When Al5 Sb3 Se3 (space group Pmm2) is calculated with PBEsol, the E$_{form}$ is -0.39 eV per atom.
We ran sX-LDA on Br1 Cl1 O4 Pb2 Sb2 (space group Amm2) (uniaxial [001] strain of +1.6%) and found that its computed direct band gap is 2.589 eV.
When Cs3 Rb1 Te2 (space group P$\bar{4}$m2) ((001)-plane biaxial strain: -0.75%) is calculated with vdW-DF3-opt1, the computed direct band gap is 1.732 eV.
When Ir1 Sn1 Te1 (space group P2$_1$/c) is calculated with PBEsol, the G$_H$ is 70.40 GPa, the aggregate Young's modulus Y (VRH) is 176.8 GPa, the Hill-averaged Poisson ratio is 0.255, the isotropic aggregate V$_P$ is 4.432 km s⁻¹ and the speed of sound (shear waves, polycrystal) is 2.540 km s⁻¹.
When Ca3Cd2Cu2As4 (space group P-3m1) (-2.25% biaxial strain in the (11-20) plane) is calculated with GAM, the lowest ω$_{opt}$(Γ) (< 0 if imaginary) is 44.51 1/cm.
We ran HSE06 on LaNiBi2 (space group P4/nmm) (on the lattice of LaPdBi2) and found that its N(E) within ~0.2 eV of E$_F$ is 0.472 states/eV per atom.
When Ba1 Pt1 Sn3 (space group I4mm) is calculated with r2SCAN+SOC, the E$_{form}$ is -0.72 eV per atom.
When RuCu (space group Amm2) is calculated with optB86b-vdW, the N(E) within ~0.2 eV of E$_F$ is 0.967 states/eV per atom.
We ran PET-OMat-S (machine-learned potential) on As2 Ca1 La1 Pd2 (space group P$\bar{3}$m1) (uniaxial [11$\bar{2}$0] strain of +1.2%) and found that its strain energy is 0.820 meV per atom and its uniaxial tensile stress (negative in compression) is 0.981 GPa.
When Al1 Ga1 Ni2 (space group P4/mmm) is calculated with PET-OMAD-S (machine-learned potential), the G$_H$ is 44.62 GPa, the aggregate Young's modulus Y (VRH) is 122.1 GPa, the C$_{11}$ is 168.8 GPa, the C$_{12}$ is 148.6 GPa, the C$_{13}$ is 145.9 GPa and the C$_{33}$ is 174.5 GPa.
We ran HSE06@PBE on Al2 Ga1 N3 (space group I$\bar{4}$m2) (-3% biaxial (001) strain at constant perpendicular cell length) and found that its computed direct band gap is 5.073 eV. Measurements on Al2 Ga1 N3 (alloy, P63mc) find a band gap of 4.87 eV (film, optical transmittance and reflectance).
When Mg5 S1 Te4 (space group R3m) is calculated with r²SCAN, the hole eff. mass (directional harmonic avg.) is 0.546 mₑ.